Mn3Co2IrGe6 [No. 65]; RPBE; net magnetic moment: 0.45 μB/atom
Fe2TeO6 [P42/mnm], (001) surface, 9.0 Å film; PBE+U (remark: not the ground state); net magnetic moment: 1.11 μB/atom
L12 MnNi3 [No. 221]; LDA; net magnetic moment: 1.20 μB/atom; vs observed: saturation moment per atom = 1.015 μB (ordered, annealed 3 weeks at 470 C, extrapolated to infinite field and 0 K, specific magnetization)
Co3Ir [No. 221]; PBEsol; net magnetic moment: 0.85 μB/atom
MgZnO2, (001) film, about 11 Å thick, with Mn for the outermost Zn; PBE; net magnetic moment: 0.49 μB/atom
MnFeO3 [R3c]; LAK (remark: not the ground state); net magnetic moment: 1.73 μB/atom
MnTiS2Br2 [Pmm2], sheet, 1 layer; LDA; net magnetic moment: 0.80 μB/atom
Mn2NbVO7 [No. 8]; PBE; net magnetic moment: 0.91 μB/atom
Fe3NiAu4 [No. 10]; LDA (VWN); net magnetic moment: 1.07 μB/atom
NaLiMgMn3O8 [R3m]; HSE03; net magnetic moment: 0.64 μB/atom
(100)-oriented PVO4 surface [No. 82], 7.9 Å thick; WC; net magnetic moment: 0.33 μB/atom
Co5Ni [P2/m]; LDA; net magnetic moment: 1.40 μB/atom
(100)-oriented MnPBr surface [No. 29], 11.7 Å thick; LDA (remark: not the ground state); net magnetic moment: 0.82 μB/atom
Co3Al [No. 221]; RPBE; net magnetic moment: 0.95 μB/atom
V2ClF2Br3, sheet; HSE03; net magnetic moment: 0.50 μB/atom
CoFe [Cmmm], (010) surface, 8.0 Å film; PW91; net magnetic moment: 2.20 μB/atom
(0001)-oriented α-cobalt surface [No. 194], 4.0 Å thick; PBEsol; net magnetic moment: 1.68 μB/atom
La2FeAlO6 [No. 148]; HSEsol (remark: not the ground state); net magnetic moment: 0.50 μB/atom
(010)-oriented CrTiHfN3 surface [No. 44], 8.6 Å thick; PBEsol; net magnetic moment: 0.38 μB/atom
Heusler MnCo2Si [Fm-3m]; PBEsol; net magnetic moment: 1.25 μB/atom; vs observed: saturation moment per atom = 1.242 μB (L2_1 Heusler, 5 K, SQUID magnetometry)
Fe3Co5 [Amm2]; LAK; net magnetic moment: 2.14 μB/atom
hcp Tb [P63/mmc]; r2SCAN; net magnetic moment: 6.68 μB/atom; vs observed: saturation moment per atom = 9.34 μB (extrapolated to 0 K)
HfVS4 [P2/m], sheet, 4 layers; LDA; net magnetic moment: 0.12 μB/atom
erbium tantalate [No. 119]; PBEsol; net magnetic moment: 0.50 μB/atom